First-principles data

| compound | space group | case | functional | volume [Å^3/atom] | lab value |
|---|---|---|---|---|---|
| tetragonal Sc2InAlN4 | P4/mmm | - | GGA-PBE | 11.3 | - |
| trigonal HgZnSSe | P3m1 | +0.5% biaxial strain in the (11-20) plane | vdW-DF-C09 | 24.3 | - |
| LiNbO3-type magnesium metasilicate | - | -1.2% biaxial strain in the (0001) plane | GGA-PBE | 8.5 | unstrained MgSiO3 (Pbca): volume = 10.41 Å³/atom (diffraction) |
| rhombohedral ordered GdSe0.5Te0.5 | R-3m | - | GGA-PBEsol | 26.4 | - |
| orthorhombic ordered Zr0.5Ti0.5Si2 | Amm2 | - | LDA | 14.9 | - |
| SiGe | R-3m | +1.5% biaxial strain in the (0001) plane | PW91 | 22.7 | - |
| trigonal Ni2In3 | P-3m1 | +1% biaxial strain in the (0001) plane | PET-OMat-S (machine-learned potential) | 18.4 | unstrained Ni2In3 (P-3m1): volume = 17.65 Å³/atom (diffraction) |
| tetragonal plumbous chloride (PbCl2) | P4_2/mnm | - | PET-OMAD-S (machine-learned potential) | 32.8 | PbCl2 (Pnma): volume = 25.91 Å³/atom (diffraction) |
| Janus SnSSe | P3m1 | -1.2% biaxial strain in the (0001) plane | SevenNet-0+D3(BJ) (machine-learned potential) | 23.0 | - |
| hexagonal NbRuN2 | P-6 | at 4.5 GPa | PET-OMat-S (machine-learned potential) | 11.1 | - |
| orthorhombic CuSbF4 | Cmmm | at 6 GPa | PW91 | 14.1 | - |
| Ba3Hf2ZrO9 | P-3m1 | - | GGA-PBEsol | 14.5 | - |
| tetragonal RbHg2AsSe | I-4m2 | - | PET-OMAD-S+D3(BJ) (machine-learned potential) | 32.0 | - |
| monoclinic ordered SnSe0.5Te0.5 | Cm | -0.75% uniaxial strain along [001] | rSCAN | 30.6 | - |
| hexagonal niobium diboride | - | - | PET-MAD-S 1.6 (machine-learned potential) | 9.3 | - |
| cubic molybdenum monocarbide | - | - | r²SCAN | 10.4 | - |